Calculated properties

| Compound | Space group | System | Theory | Remark | Result | observed |
|---|---|---|---|---|---|---|
| FeIr3 | Pm-3m | +0.75% biaxial strain in the (111) plane | PBEsol | - | near-Fermi-level density of states (DOS, window half-width ≈ 0.4 eV) 1.113 states/eV per atom; largest on-site spin moment 2.325 μB; strain energy per atom 3.217 meV/atom; average of the two in-plane principal stresses (tension taken as positive) 5.098 GPa | - |
| Nb7Mo | P4/mmm | +1.5% biaxial strain in the (110) plane | r2SCAN | - | out-of-plane strain ε_⊥ for the (110) orientation -2.190 % | - |
| HgAg4 | Immm | - | optPBE-vdW | - | near-Fermi-level density of states (DOS, window half-width ≈ 0.2 eV) 0.301 states/eV per atom | - |
| Ge₇STe₆ | R3̄m, no. 166 | - | r2SCAN | - | formation energy from the elements -0.01 eV atom⁻¹ | - |
| SrPdFeAl₅ | Imm2, no. 44 | - | HLE17 | - | magnetization M 0.28 μB per atom | - |
| CdHg₂Zn₂S₅ | R3m, no. 160 | 2 GPa | HSE06 | - | dilatation ΔV/V -2.932 % | - |
| RhCo₃ | Imm2, no. 44 | - | LDA | - | μ_orb of the most magnetic element 0.069 μB | - |
| TiSn₂S₆ | R3̄, no. 148 | - | LDA | - | near-Fermi-level density of states (DOS, window half-width ≈ 0.2 eV) 0.163 states/eV per atom | - |
| Pd₄Mn₅ | Immm, no. 71 | - | PBEsol | not the ground state | near-Fermi-level density of states (DOS, window half-width ≈ 0.2 eV) 0.841 states/eV per atom; spin polarization P close to the Fermi level -3.35 %; shear modulus (VRH average) 53.96 GPa; VRH-averaged elastic modulus E 141.3 GPa; largest on-site spin moment 3.808 μB; Poisson's ratio (Voigt–Reuss–Hill average) 0.309 | - |
| GdAgOTe | P4/nmm, no. 129 | - | r2SCAN | doubtful | average electron effective mass 1.16 m_e | - |
| PdRu₈ | I4/mmm, no. 139 | - | PBEsol | - | elastic stiffness constant C33 501.4 GPa; elastic stiffness constant C44 249.3 GPa; Poisson's ratio (Voigt–Reuss–Hill average) 0.250; longitudinal sound speed in the polycrystalline material 6.783 km/s; transverse elastic wave velocity in the polycrystal 3.917 km/s; Debye characteristic temperature from elastic data 543.8 K | - |
| VCoGe | P4̄3m, no. 215 | - | PET-OMat-S (machine-learned potential) | - | atomic volume 14.6 Å³/atom | - |
| C16H11ClO | P1 | - | GW (G0W0@r2SCAN) | - | calculated E_g (direct) 4.159 eV | - |
| monoclinic tetrathiafulvalene (C₆H₄S₄) | - | - | LDA | doubtful | average electron effective mass 1.48 m_e | - |
| TlCrF₆ | R3̄, no. 148 | -0.75% isotropic strain within the (0001) plane | SevenNet-0 (machine-learned potential) | - | atomic volume 15.7 Å³/atom | - |
| silicon dioxide | P6₃22, no. 182 | -3% axial strain in the [11̄00] direction | DD-PBE0 | doubtful: the cells may differ in a second way, such as a distortion that only some of them made, so their differences needn't come from the stated change | calculated E_g (direct) 10.34 eV | unstrained SiO2 (P42/mnm): optical gap = 8.75 eV (single crystal, 290 K, optical absorption threshold) |
| ordered YTe₀.₅S₀.₅ | P6₃/mmc, no. 194 | - | LDA | without LO-TO splitting | top zone-centre optical mode 334 cm^-1 | - |
| Ca₃GeO | Imma, no. 74 | +1.5% axial strain in the [010] direction | r2SCAN50 | - | calculated electronic band gap 2.35 eV | unstrained Ca3GeO (Imma): band gap = 0.8 eV (powder, diffuse reflectance) |
| indium niobate | C2/c, no. 15 | - | SevenNet-0+D3(BJ) (machine-learned potential) | - | formation energy from the elements -2.19 eV atom⁻¹ | - |
| Mg₄Pd₆SnPb | C2/m, no. 12 | - | HISS | - | atomic volume 16.7 Å³/atom | - |
| Fe₄IrMnSi₂ | P4̄m2, no. 115 | - | LDA | - | formation energy from the elements -0.36 eV atom⁻¹ | - |
| Sc₅SbTe₄ | Immm, no. 71 | - | r2SCAN+D3(BJ) | - | atomic volume 25.0 Å³/atom | - |
| Nb₄GaC₂ | R3̄m, no. 166 | +2% [112̄0] uniaxial strain, lateral dimensions fixed | PBEsol | - | near-Fermi-level density of states (DOS, window half-width ≈ 0.2 eV) 0.413 states/eV per atom; strain energy per atom 6.439 meV/atom; uniaxial normal stress (compression negative) 7.116 GPa | - |
| C₈H₆CrSe₄ | P1̄, no. 2 | - | GW (G0W0@r2SCAN) | - | calculated electronic band gap 2.79 eV | - |
| AgNi₂VS₄ | P4̄2m, no. 111 | +1% isotropic strain within the (001) plane | PBEsol | doubtful: the average over energy may be far from the value at the Fermi level itself, and can even change the other way | near-Fermi-level density of states (DOS, window half-width ≈ 0.2 eV) 0.800 states/eV per atom | - |
| Cu2ZrO3 | P21/m | - | HSE06+D3(BJ) | doubtful: it includes the strain energy of another functional's geometry | formation energy from the elements -1.85 eV atom⁻¹ | - |
| alpha-KrF2 | I4/mmm | at 1 GPa | HSE06+D3 | - | calculated electronic band gap 5.31 eV | - |
| Hf₆Ga₂C | P4/mmm, no. 123 | - | AM05 | - | calculated electronic band gap 0.00 eV | - |
| TiPd₃ | Pmmn, no. 59 | - | PBEsol | - | reflectance R at λ = 589 nm 57.40 %; refractive index at 589 nm 4.249; refractive index at 193 nm 0.820; extinction coefficient k at 193 nm 2.013 | - |
| MgNiC₂ | P4/nmm, no. 129 | - | PBEsol | - | bulk modulus B_0 152 GPa | - |
| Mg₆GeO₈ | Fm3̄m, no. 225 | +1.6% isotropic strain within the (001) plane | r2SCAN | - | strain energy per atom 4.260 meV/atom; average of the two in-plane principal stresses (tension taken as positive) 4.536 GPa | - |
| RhIn₂ | I4/mcm, no. 140 | - | BLYP | - | atomic volume 22.4 Å³/atom | - |